First-principles data

Crystal	Space group	System	Functional	Remark	Calculated energy band gap [eV]	observed
HfN	P63/mmc	-	HSE06	-	0.00	HfN (Fm-3m): band gap = 0 eV (a metal, no gap)
monoclinic MoWS2Te2	P2/m	2D sheet, 1 layer thick	HSE06+D3	-	1.75	-
(101)-oriented tetragonal Mo4Ta3 surface	I4/mmm	thickness t = 9.5 Å	TASK	-	0.00	-
rhombohedral Li2TeI6	R-3	2D sheet, 1 layer thick	HSE12s	-	2.81	-
Cu3Sn	P63/mmc	-	HISS	-	0.00	Cu3Sn (phase not stated): band gap = 0 eV (a metal, no gap)
(100)-oriented tetragonal CaCs2Cl2I2 surface	I4/mmm	thickness t = 13.5 Å	HSE03	-	4.44	-
(001)-oriented orthorhombic NiTaGe surface	Pnma	thickness t = 14.2 Å	HSE06	-	0.00	-
(11-20)-oriented rhombohedral TbCsS2 surface	R-3m	thickness t = 4.1 Å	PBEsol	doubtful: the gap is so narrow that the bands may be crossed or inverted	0.14	-
(100)-oriented tetragonal Rh3YP surface	I4mm	thickness t = 7.9 Å	PBEsol	-	0.00	-
trigonal MoV2CrN4	P3m1	-	HISS	-	0.00	-
delafossite silver aluminium oxide	R-3m	-	DD-PBE0	-	3.07	optical gap = 3.6 eV (powder, diffuse reflectance)
Pd9Sn2Pb	P-3m1	-	HSE06	-	0.00	-
Mg2NiCu	Fm-3m	(110) surface, 4.3 Å film	HSE06	-	0.00	-
(11-20)-oriented hexagonal AlCr4GeC2 surface	P-6m2	thickness t = 4.3 Å	PBEsol	-	0.00	-
monoclinic GaAl2Li3O6	C2/m	-	r2SCAN	-	6.04	-
(010)-oriented orthorhombic Au2CoLa5 surface	Pbam	thickness t = 12.4 Å	PBEsol+DMFT	-	0.00	-
LaIr4Ge6	I-42m	(001) surface, 8.9 Å film	r2SCAN+SOC	-	0.00	-
monoclinic TaCoBaO5	C2/c	-	r2SCAN	-	0.28	-
monoclinic WV2TiSi2	Pm	-	PBEsol	-	0.00	-
(11-20)-oriented hexagonal PbMgSSe surface	P-6m2	thickness t = 4.0 Å	HISS	-	3.01	-
(010)-oriented monoclinic SnIn2Au3 surface	P21/m	thickness t = 3.8 Å	rev-vdW-DF2	-	0.00	-
(110)-oriented tetragonal ordered TiIn0.8Ga0.2 surface	P4/mmm	thickness t = 6.2 Å	r2SCAN+D3(BJ)-ATM	-	0.00	-
(100)-oriented tetragonal In2PtSc surface	I4/mmm	thickness t = 11.2 Å	HSE06	-	0.00	-
hexagonal Al3ZnMg3	P63/m	-	HSE06	-	0.00	-
In2ZnPd2	-	(100) slab, around 10 Å in thickness, indices relative to the ordered structure's axes, outermost In exchanged for Mg	HISS+SOC	-	0.00	-
W4Ru6NiPt	P1	-	r2SCAN	-	0.00	-
tetragonal AlIn2Zr	I4/mmm	-	HISS	-	0.00	-
monoclinic SnInSr2	P21/m	-	HSE06	-	0.00	-
(010)-oriented orthorhombic MoV3 surface	Cmcm	thickness t = 12.6 Å	PBEsol	-	0.00	-
(100)-oriented tetragonal InAg2MgBa surface	I-4m2	thickness t = 4.5 Å	LDA	-	0.00	-
trigonal SnIn6Au2	P-3m1	-	HSE06	-	0.00	-
ZrTiN	C2/m	(001) surface, 4.9 Å film	HSE06	-	0.00	-